At the r2SCAN+U level, 6H-CrBaO$_{3}$ shows a mean atomic volume of 13 Å³ per atom.
At the r2SCAN level, TlSn$_{2}$P$_{3}$O$_{12}$ (R-3c) shows a mean atomic volume of 14 Å³ per atom.
According to r2SCAN, Na5Y4Si4O16F (I-4) has a mean atomic volume of 12 Å³ per atom.
According to r2SCAN, yttrium carbonate (I2$_{1}$3) has a mean atomic volume of 14 Å³ per atom.
At the r2SCAN level, Cr2(CN2)3 (R-3c) shows a mean atomic volume of 11 Å³ per atom.
At the r2SCAN level, GaCu$_{2}$SmSr$_{2}$O$_{7}$ (Ima2) shows a mean atomic volume of 13 Å³ per atom.
According to r2SCAN, Ag2VO2(AsO4) (P-1) has a mean atomic volume of 13 Å³ per atom.
At the r2SCAN level, Li$_{4}$NCl (R-3m) shows a mean atomic volume of 12 Å³ per atom.
At the r2SCAN level, Sn(AsO4)F (Pnma) shows a mean atomic volume of 14 Å³ per atom.
According to r2SCAN+U, Ti$_{4}$O$_{3}$F$_{9}$ (C2) has a mean atomic volume of 14 Å³ per atom.
According to r2SCAN, PdGd$_{2}$BaO$_{5}$ (P4/mbm) has a mean atomic volume of 14 Å³ per atom. Experimentally, PdGd2BaO5 (P4/mbm) has a volume of 14.25 Å³/atom (diffraction).
According to r2SCAN, Ni$_{4}$YP$_{2}$ (P4$_{2}$/mnm) has a mean atomic volume of 13 Å³ per atom.
According to r2SCAN, zirconium vanadate (Pa-3) has a mean atomic volume of 18 Å³ per atom.
At the r2SCAN+rVV10 level, Mg$_{2}$TeSe (R3m) shows a mean atomic volume of 30 Å³ per atom.
According to r2SCAN+U, Fe$_{2}$O$_{9}$S$_{2}$ (C2/m) has a mean atomic volume of 12 Å³ per atom.
According to r2SCAN, Nb$_{4}$BaO$_{11}$ (P6$_{3}$22) has a mean atomic volume of 14 Å³ per atom.
According to r2SCAN, wurtzite-stannite MnCu$_{2}$SiSe$_{4}$ has a mean atomic volume of 22 Å³ per atom.
According to r2SCAN, scandium(III) selenide (C2/m) has a mean atomic volume of 24 Å³ per atom.
At the r2SCAN+rVV10 level, YPSe$_{2}$S$_{2}$ (P-1) shows a mean atomic volume of 25 Å³ per atom.
At the r2SCAN level, ScGaB$_{2}$O$_{6}$ (R-3) shows a mean atomic volume of 9 Å³ per atom.
At the r2SCAN level, Al$_{4}$CdP$_{4}$Se (R3m) shows a mean atomic volume of 22 Å³ per atom.
According to r2SCAN, YCuZnAs2 (P3m1) has a mean atomic volume of 19 Å³ per atom.
At the r2SCAN+U level, Ca$_{2}$MgFeC$_{4}$O$_{12}$ (P-1) shows a mean atomic volume of 11 Å³ per atom.
At the r2SCAN level, ZnNd$_{2}$BaS$_{5}$ (I4/mcm) shows a mean atomic volume of 24 Å³ per atom. As measured, it has a volume of 23.24 Å³/atom (diffraction).